Calculations on Mo2 Nb1 (space group P-3m1) with PBEsol yield an average volume per atom of 16.0 Å³/atom.
With PBE+D3(BJ), we obtain for tungsten disulfide (space group P63/mmc) (-1.2% biaxial strain parallel to (0001)) an average volume per atom of 17.1 Å³/atom. In experiments on unstrained WS2 (P63/mmc), the volume is 17.68 Å³/atom (diffraction).
With vdW-DF2, we obtain for Mg3 O5 Zn2 (space group R-3m) (remark: doubtful) a directionally averaged hole effective mass (harmonic mean) of 1.310 mₑ.
With PET-OMat-S (machine-learned potential), we obtain for Fe1 Mn1 Sb1 (space group P4/nmm) a bulk elastic modulus of 87 GPa.
Calculations on Ga2 Nb3 (space group P4/mbm) with PET-OMat-S (machine-learned potential) yield a heat of formation of -0.36 eV atom⁻¹.
With HSE06, we obtain for H6 Pb2 Zn1 (space group I4/mmm) a calculated electronic band gap of 0.00 eV.
With PET-MAD-S 1.6 (machine-learned potential), we obtain for Cd1 Se3 Zn2 (space group Cm) (Imm2 ordering) an average volume per atom of 24.6 Å³/atom.
With PBE, we obtain for Ga1 N2 Sb1 (space group P3m1) a heat of formation of 0.30 eV atom⁻¹.
Calculations on Nb2B (space group P-3m1) with PBE yield an average DOS within approximately ±0.2 eV of the Fermi level of 0.661 states/eV per atom and an average band velocity magnitude at EF of 3.903 10⁵ m/s.
Calculations on Ni1 Si1 V1 (space group F-43m) with LDA (VWN) yield a calculated electronic band gap of 0.00 eV.
Calculations on YFeO3 (space group P63/mmc) (+3% biaxial strain in the (0001) plane) with r²SCAN (remark: not the ground state) yield a maximum local spin moment of 4.102 μ_B, a ΔE vs. the undeformed cell of 12.63 meV per atom and a mean in-plane stress (negative in compression) of 5.135 GPa.
With PBEsol, we obtain for a 2D sheet of Mo1 S5 Se1 W2 (uniaxial Δa/a0 = +1%, with a the shortest lattice vector) (remark: doubtful) a VBM depth below vacuum of 5.83 eV.